Simulation summary

PET-OMAD-S (machine-learned potential) predicts that Al<sub>2</sub>As<sub>5</sub>In<sub>4</sub>P in P3m1, #156 has a G<sub>VRH</sub> of 27.91 GPa, an E<sub>Hill</sub> of 72.48 GPa, an elastic stiffness constant C<sub>11</sub> of 98.76 GPa, an elastic stiffness constant C<sub>12</sub> of 45.78 GPa, an elastic stiffness constant C<sub>13</sub> of 33.01 GPa and an elastic stiffness constant C<sub>33</sub> of 118.7 GPa. Stillinger-Weber (force field) predicts that ordered Cd<sub>0.25</sub>Zn<sub>0.75</sub>Te<sub>0.5</sub>Se<sub>0.5</sub> in Amm2, #38 has a G<sub>VRH</sub> of 28.22 GPa, an E<sub>Hill</sub> of 73.79 GPa, a maximum phonon frequency at Γ (simulation cell) of 308.1 cm^-1, a ν (Hill average) of 0.307, a longitudinal wave velocity of the polycrystalline aggregate of 4.256 km s⁻¹ and a shear sound speed (polycrystalline) of 2.245 km s⁻¹. rev-vdW-DF2 gives Hf<sub>2</sub>S<sub>6</sub>Si in P-31m, #162 a G<sub>VRH</sub> of 21.81 GPa, an E<sub>Hill</sub> of 54.98 GPa, a maximum phonon frequency at Γ (simulation cell) of 379.6 cm^-1, an energy of mixing ΔE<sub>mix</sub> (reference states: SiS<sub>2</sub> and HfS<sub>2</sub>, both in space group P-3m1) of 91.08 meV/atom and a ν (Hill average) of 0.261. PET-OMAD-S (machine-learned potential) predicts that BaCu<sub>2</sub>P<sub>2</sub> in I4/mmm, #139 has a G<sub>VRH</sub> of 31.38 GPa, an E<sub>Hill</sub> of 81.37 GPa, an elastic stiffness constant C<sub>11</sub> of 138.7 GPa, an elastic stiffness constant C<sub>12</sub> of 30.51 GPa, an elastic stiffness constant C<sub>13</sub> of 57.75 GPa and an elastic stiffness constant C<sub>33</sub> of 64.24 GPa. PET-MAD-S 1.6 (machine-learned potential) predicts that AuBaCd<sub>2</sub>Zn in I4mm, #107 has a G<sub>VRH</sub> of 15.16 GPa, an E<sub>Hill</sub> of 41.25 GPa, an elastic stiffness constant C<sub>11</sub> of 65.29 GPa, an elastic stiffness constant C<sub>12</sub> of 34.37 GPa, an elastic stiffness constant C<sub>13</sub> of 46.01 GPa and an elastic stiffness constant C<sub>33</sub> of 61.92 GPa. PET-OMAD-S (machine-learned potential) predicts that ordered NaBa<sub>0.5</sub>Sr<sub>0.5</sub>As in P-4m2, #115 has a G<sub>VRH</sub> of 11.29 GPa, an E<sub>Hill</sub> of 29.85 GPa, an elastic stiffness constant C<sub>11</sub> of 43.38 GPa, an elastic stiffness constant C<sub>12</sub> of 24.43 GPa, an elastic stiffness constant C<sub>13</sub> of 16.07 GPa and an elastic stiffness constant C<sub>33</sub> of 51.63 GPa. GGA-PBEsol predicts that ordered LaAlSe<sub>1.5</sub>S<sub>0.5</sub> in Cm, #8 has a G<sub>VRH</sub> of 40.08 GPa, an E<sub>Hill</sub> of 100.1 GPa, a maximum phonon frequency at Γ (simulation cell) of 332.1 cm^-1, an energy of mixing ΔE<sub>mix</sub> (reference states: LaAlSe<sub>2</sub> and LaAlS<sub>2</sub>, both in space group Pm) of 17.13 meV/atom, a ν (Hill average) of 0.249 and a longitudinal wave velocity of the polycrystalline aggregate of 4.741 km s⁻¹. GGA-PBEsol predicts that As<sub>2</sub>CaCs<sub>2</sub>Mg in P-4m2, #115 has a G<sub>VRH</sub> of 13.95 GPa, an E<sub>Hill</sub> of 34.71 GPa, an elastic stiffness constant C<sub>11</sub> of 49.50 GPa, an elastic stiffness constant C<sub>12</sub> of 12.01 GPa and an elastic stiffness constant C<sub>13</sub> of 13.47 GPa. GGA-PBEsol gives GeMg<sub>4</sub>O<sub>8</sub>Zn<sub>2</sub> in I4/mmm, #139 a G<sub>VRH</sub> of 89.99 GPa, an E<sub>Hill</sub> of 224.9 GPa, a maximum phonon frequency at Γ (simulation cell) of 595.2 cm^-1, an energy of mixing ΔE<sub>mix</sub> (reference states: Mg<sub>6</sub>GeO<sub>8</sub> and Zn<sub>6</sub>GeO<sub>8</sub>, both in space group Fm-3m) of -5.648 meV/atom, a ν (Hill average) of 0.250 and a longitudinal wave velocity of the polycrystalline aggregate of 7.549 km s⁻¹. PET-MAD-S 1.6 (machine-learned potential) gives P<sub>2</sub>Zn in I4<sub>1</sub>22, #98 a G<sub>VRH</sub> of 38.82 GPa, an E<sub>Hill</sub> of 95.11 GPa, an elastic stiffness constant C<sub>11</sub> of 80.89 GPa, an elastic stiffness constant C<sub>12</sub> of 48.34 GPa, an elastic stiffness constant C<sub>13</sub> of 34.75 GPa and an elastic stiffness constant C<sub>33</sub> of 125.2 GPa. When P2Zn (P43212) is measured, the shear modulus is 39.3 GPa (by ultrasound, on a single crystal). PET-OMAD-S (machine-learned potential) gives AgSc<sub>2</sub>Si<sub>2</sub> in P4/mbm, #127 a G<sub>VRH</sub> of 69.58 GPa, an E<sub>Hill</sub> of 168.3 GPa, an elastic stiffness constant C<sub>11</sub> of 167.8 GPa, an elastic stiffness constant C<sub>12</sub> of 39.12 GPa, an elastic stiffness constant C<sub>13</sub> of 71.16 GPa and an elastic stiffness constant C<sub>33</sub> of 176.5 GPa. PET-OMat-S (machine-learned potential) predicts that CaSb<sub>2</sub>Sr<sub>2</sub> in Cmc2<sub>1</sub>, #36 has a G<sub>VRH</sub> of 16.30 GPa, an E<sub>Hill</sub> of 40.73 GPa, a ν (Hill average) of 0.250, a longitudinal wave velocity of the polycrystalline aggregate of 3.494 km s⁻¹, a shear sound speed (polycrystalline) of 2.018 km s⁻¹ and an elastic Debye temperature θ<sub>D</sub> of 198.2 K. PET-MAD-S 1.6+D3(BJ) (machine-learned potential) gives P<sub>5</sub>Sb in Cm, #8 a G<sub>VRH</sub> of 21.68 GPa, an E<sub>Hill</sub> of 51.53 GPa and a ν (Hill average) of 0.189. MACE-MPA-0 (machine-learned potential) gives Y3LuAg2O4 in Amm2 a G<sub>VRH</sub> of 30.34 GPa, an E<sub>Hill</sub> of 79.66 GPa, a maximum phonon frequency at Γ (simulation cell) of 536.7 cm^-1, an energy of mixing ΔE<sub>mix</sub> (reference states: Y<sub>2</sub>AgO<sub>2</sub> and Lu<sub>2</sub>AgO<sub>2</sub>, both in space group I4/mmm) of -0.313 meV/atom, a ν (Hill average) of 0.313 and a longitudinal wave velocity of the polycrystalline aggregate of 4.137 km s⁻¹. GFN1-xTB (tight binding) predicts that laitakarite (Bi<sub>4</sub>SSe<sub>2</sub>) has a G<sub>VRH</sub> of 32.62 GPa, an E<sub>Hill</sub> of 86.13 GPa, an elastic stiffness constant C<sub>11</sub> of 135.3 GPa, an elastic stiffness constant C<sub>12</sub> of 48.57 GPa, an elastic stiffness constant C<sub>13</sub> of 68.80 GPa and an elastic stiffness constant C<sub>33</sub> of 86.26 GPa. PET-OMAD-S (machine-learned potential) predicts that Cd<sub>4</sub>RhSc in F-43m, #216 has a G<sub>VRH</sub> of 49.76 GPa, an E<sub>Hill</sub> of 129.5 GPa, an elastic stiffness constant C<sub>11</sub> of 172.1 GPa, an elastic stiffness constant C<sub>12</sub> of 76.34 GPa, an elastic stiffness constant C<sub>44</sub> of 51.05 GPa and a maximum phonon frequency at Γ (simulation cell) of 295.5 cm^-1.